DFT results

Crystal; Space group; System; Functional; Remark; Volume [Å³/atom]; observed
L12 Pd3Sn; Pm-3m, #221; -; PET-MAD-S 1.6 (machine-learned potential); -; 16; volume = 15.61 Å³/atom (diffraction)
Co4N; Pm-3m; +0.8% biaxial strain in the (001) plane; r²SCAN; -; 10; -
S2SnTe2Zr; Cm, #8; -; HSE06+D3(BJ); -; 26; -
GaRuV; I4mm, #107; -; HSE03; -; 13; -
Mg2OS; Pmmn, #59; -; PBEsol; -; 14; -
BaCu2Sb2; P4/nmm, #129; -; r²SCAN; -; 24; -
Pd2PtZr; P4/mmm, #123; -; HSE06; -; 16; -
Cr3Si-type PtTi3; -; at 3 GPa; LDA; -; 15; PtTi3 (Pm-3n) at ambient pressure: volume = 15.91 Å³/atom (diffraction)
CGe3Si2; Imm2, #44; at 20 GPa; r²SCAN; -; 15; -
GeSSeSn; Pmmn, #59; at 0.5 GPa; PET-MAD-S 1.6 (machine-learned potential); doubtful: it relaxed to a cell whose proportions differ from the given one's by over 8%; 25; -
LaPb2S3; P-3m1, #164; -; MS-PBEl; -; 28; -
InPt5; P-62m, #189; +0.8% (0001) biaxial strain; mBEEF; -; 16; -